Crystal & Symmetry & System & Theory & Remark & Result & measured \\
\hline
hexagonal-diamond Ge & P6₃/mmc & +2.4% (0001) biaxial strain & GFN1-xTB (tight binding) & - & lowest ω_opt(Γ) (< 0 if imaginary) 49.90 cm-1 & - \\
Mg4SnSiO8 & F-43m & - & SevenNet-0+D3(BJ) (machine-learned potential) & - & Hill-averaged shear modulus GH 76.45 GPa; Young's modulus E in the Hill approximation 196.7 GPa; single-crystal elastic constant C11 233.8 GPa; single-crystal elastic constant C12 113.4 GPa; single-crystal elastic constant C44 89.73 GPa; ν (Hill average) 0.286 & - \\
SnSi4C5 & Imm2 & - & LDA & doubtful: it includes the strain energy of another functional's geometry & formation enthalpy 0.00 eV/atom & - \\
ZrSiO₄ & Cmmm & under 3 GPa & rigid-ion Morse (force field) & without LO-TO splitting & highest optical phonon frequency at Γ 994 cm-1 & ZrSiO4 (zircon, tetragonal, I41/amd) at ambient pressure: highest zone-centre phonon = 1008 cm⁻¹ (Raman spectroscopy) \\
In₄P₃Sb & Amm2 & - & SevenNet-0 (machine-learned potential) & - & Hill-averaged shear modulus GH 17.40 GPa; Young's modulus E in the Hill approximation 46.18 GPa; ν (Hill average) 0.327; empirically estimated Vickers hardness 2.627 GPa; longitudinal sound velocity vl (polycrystalline) 3.738 km s⁻¹; S-wave velocity of the polycrystalline material 1.894 km s⁻¹ & - \\
fcc Zr & - & - & PBEsol & - & average volume per atom 22.3 A^3/atom & Zr (Im-3m): volume = 23.72 Å³/atom (diffraction) \\
YSc₂N₃ & P3̄m1 & - & PBEsol & - & lowest ω_opt(Γ) (< 0 if imaginary) 94.02 cm-1 & - \\
MgCd2ZnSe4 & R3m & - & PBEsol & - & bulk modulus K 53 GPa & - \\
CuAu-ordered AlGaAs₂ & P4̄m2 & - & LDA & - & lowest ω_opt(Γ) (< 0 if imaginary) 85.24 cm-1 & - \\
cubic BiLi₃ & Fm3̄m & uniaxial strain ε = -1.5% along [111] & PBE+D3(BJ) & - & direction-averaged hole mass mh (harmonic mean) 0.181 m₀; total energy per atom referenced to zero strain 1.309 meV/atom; uniaxial normal stress (compression negative) -1.557 GPa & - \\
β′-ZnAg & Pm3̄m & - & PBE & - & near-Fermi-level density of states (DOS, window half-width ≈ 0.2 eV) 0.244 states/eV per atom; mean Fermi velocity ⟨vF⟩ 15.03 10⁵ m/s; Hill-averaged shear modulus GH 21.53 GPa; Young's modulus E in the Hill approximation 60.08 GPa; single-crystal elastic constant C11 100.2 GPa; single-crystal elastic constant C12 93.16 GPa & C11 = 101.9 GPa (ultrasonic pulse-echo data of Matsuo 1980) \\
PF₅ & P6₃/mmc & lattice parameters set to AsF₅ values & r²SCAN+D3(BJ) & doubtful & electron effective mass m* 0.71 m₀ & - \\